r²SCAN+D3(BJ) predicts that S substituting for Se (next to 3 Sb) in BiSbSe2Br2 (P21/m) (1 in 8) has a calculated max. energy gap near E_F of 1.566 eV and a calculated energy gap between occupied and unoccupied states of 1.566 eV.
r²SCAN predicts that InGa5As6 (indium gallium arsenide) (Pm) has a calculated max. energy gap near E_F of 0.657 eV and a calculated energy gap between occupied and unoccupied states of 0.657 eV.
PBEsol predicts that neutral Sr_i in langasite-type Ga3O14Si2Sr3Ta (periodic cell with 46 atoms) has a calculated max. energy gap near E_F of 2.427 eV and a calculated energy gap between occupied and unoccupied states of 2.427 eV.
HSE06@PBE predicts that Se_S (site 5 of 5) in Cd3Be2S5 (cadmium beryllium sulfide) (Cm) (1 of 15 replaced) has a calculated max. energy gap near E_F of 2.321 eV and a calculated energy gap between occupied and unoccupied states of 2.321 eV.
PBEsol predicts that Pb4CdSTe4 (Cm) has a calculated max. energy gap near E_F of 0.389 eV and a calculated energy gap between occupied and unoccupied states of 0.389 eV.
LDA predicts that neutral Te_Se in CdPb3Se2Te2 (R-3m) (periodic cell with 32 atoms) has a calculated max. energy gap near E_F of 0.268 eV and a calculated energy gap between occupied and unoccupied states of 0.268 eV.
r²SCAN+D3(BJ)-ATM predicts that ordered Ge0.25Si0.75O2 (Cmmm) has a calculated max. energy gap near E_F of 4.980 eV and a calculated energy gap between occupied and unoccupied states of 4.980 eV.
PBEsol gives a neutral Ge vacancy in GeSi3 (R3m) (under +1.5% of biaxial strain in the (0001) plane ({111} on the underlying cubic axes), 28-atom cell) a calculated max. energy gap near E_F of 0.427 eV and a calculated energy gap between occupied and unoccupied states of 0.000 eV.
PW91 gives neutral Zr_i in ordered Hf0.5Zr0.5O2 (P-4m2) (periodic cell with 24 atoms) a calculated max. energy gap near E_F of 1.988 eV and a calculated energy gap between occupied and unoccupied states of 1.077 eV.
r²SCAN+D3(BJ) gives Hg substituting for Ga in InGaN2 (P-4m2) (1 in 8) a calculated max. energy gap near E_F of 0.408 eV and a calculated energy gap between occupied and unoccupied states of 0.000 eV. In the lab, In0.5Ga0.5N (alloy, wurtzite, P63mc) shows a band gap of 1.75 eV (film, 295 K, optical absorption).
r²SCAN+D3(BJ) gives neutral V_Se in ordered ZnS0.75Se0.25 (Amm2) (periodic cell with 48 atoms) a calculated max. energy gap near E_F of 2.554 eV and a calculated energy gap between occupied and unoccupied states of 2.554 eV.
PBE+D3(BJ) gives Sb_Ge (site 1 of 2) in GeSe2 (Fdd2) (1 of 12 replaced) a calculated max. energy gap near E_F of 0.513 eV and a calculated energy gap between occupied and unoccupied states of 0.116 eV. Experiment gives undoped GeSe2 (amorphous) an optical gap of 2.24 eV (298 K, approximate).
revTPSS gives neutral V_Sr (site 2 of 2) in Sr3ZrTi2O9 (strontium zirconium titanium oxide) (P-3m1) (periodic cell with 30 atoms) a calculated max. energy gap near E_F of 2.470 eV and a calculated energy gap between occupied and unoccupied states of 0.000 eV.
HSE06@PBE predicts that neutral V_O (site 3 of 6) in ordered Zr0.75Hf0.25O2 (Pmm2) (periodic cell with 24 atoms) has a calculated max. energy gap near E_F of 3.593 eV and a calculated energy gap between occupied and unoccupied states of 1.870 eV.
LDA gives neutral S_W in a sheet of WS2 (tungsten sulfide) (periodic cell with 36 atoms) a calculated max. energy gap near E_F of 0.598 eV and a calculated energy gap between occupied and unoccupied states of 0.462 eV.
HSE06 gives LiCr3O8 (lithium chromium oxide) (Pnnm) (remark: not the ground state) a calculated max. energy gap near E_F of 2.821 eV, a calculated energy gap between occupied and unoccupied states of 2.821 eV and a maximum site-projected spin moment of 2.396 Bohr magnetons.